{"compound": "Ge3Se2Te", "space_group": "P3m1", "method": "r2SCAN+rVV10", "static permittivity that screens a point charge": 70.7}
{"compound": "Li2Pd13", "space_group": "P-1", "system": "(2-10) surface", "method": "the study of adsorption in BEEF-vdW (on RPBE's structures)", "spread of the adsorption energy of H over BEEF-vdW's ensemble [eV]": 0.10, "spread of the adsorption energy of S over BEEF-vdW's ensemble [eV]": 0.21, "spread of the adsorption energy of H less that of S over BEEF-vdW's ensemble [eV]": 0.14}
{"compound": "Ca3O6Te", "space_group": "R-3", "method": "r2SCAN meta-GGA", "bulk modulus [GPa]": 112}
{"compound": "Nb11W5", "space_group": "Pm-3m", "method": "r2SCAN meta-GGA", "volume [Å³ per atom]": 17.2}
{"compound": "AgCoF6", "space_group": "P-1", "method": "r2SCAN+U", "calculated band gap [eV]": 0.90}
{"compound": "AgCa2Ga", "space_group": "Amm2", "method": "r2SCAN meta-GGA", "volume [Å³ per atom]": 26.4}
{"compound": "zinc-blende GeC", "space_group": "F-43m", "method": "HSE06 with spin-orbit coupling where it matters, averaged at 300 K, over all directions", "mean hole mass in HSE06 [mₑ]": 0.57}
{"compound": "CoB", "space_group": "Pnma", "system": "dilute Rh solute", "method": "r2SCAN meta-GGA", "heat of solution of Rh on Co's site [eV]": -0.25, "heat of solution of Rh on Co's site at saturation [eV]": 0.62, "change of volume by one atom of Rh on Co's site [Å³]": 4.8, "binding energy of Rh on Co's site with a vacancy [eV]": 0.16}
{"compound": "AgCs2S4V", "space_group": "Fddd", "method": "a fit to the RPA's screening (on r2SCAN's bands)", "inverse range of the screening [Å⁻¹]": 1.19}
{"compound": "BO3Y", "space_group": "P2_1/c", "method": "r2SCAN+rVV10", "volume [Å³ per atom]": 11.8, "lab value": "BO3Y (Cmcm): volume 10.89 Å³/atom (diffraction)"}
{"compound": "CsGaS3", "space_group": "P2_1/c", "method": "G0W0@r2SCAN", "calculated band gap by G0W0 [eV]": 4.62, "lab value": "optical gap 2.78 eV (at an unstated temperature, by diffuse reflectance spectroscopy, on a powder)"}
{"compound": "Ge2RhU2", "space_group": "C2/m", "method": "r2SCAN meta-GGA", "surface energy of the lowest termination of the easiest face [J/m²]": 0.99}
{"compound": "Ni3RhSi4", "space_group": "Pm", "method": "r2SCAN meta-GGA", "phonon-limited resistivity at 300 K along the best direction in r2SCAN [μΩ cm]": 20.21, "ratio of the highest to the lowest resistivity by direction in r2SCAN": 3.70, "phonon-limited resistivity at 77 K by Ziman's formula in r2SCAN [μΩ cm]": 8.08, "rise of the phonon-limited resistivity with temperature at 300 K in r2SCAN [% per K]": 0.348, "Drude lifetime of the electrons at 300 K in r2SCAN [fs]": 7.2, "plasma energy in r2SCAN [eV]": 4.26}
{"compound": "L10 FePd", "method": "r2SCAN meta-GGA", "largest atomic moment [μB]": 3.26, "magnetisation [T]": 1.49, "size of the spin polarisation at Fermi level [%]": 59, "lead of parallel spins over the best other order [meV per magnetic atom]": 88, "lab value": "ordered moment 3.01 μB (for Fe, extrapolated from room temperature to 0 K, by neutron diffraction); FePd (L1_0, P4/mmm): saturation magnetisation 1.382 T (298 K)"}
{"compound": "Cd4TeSe3", "space_group": "Pmm2", "method": "r2SCAN meta-GGA", "volume [Å³ per atom]": 30.3}
{"compound": "Ga2SiTe", "space_group": "I-42d", "system": "(110) surface", "method": "r2SCAN+rVV10", "surface energy [J/m²]": 0.81}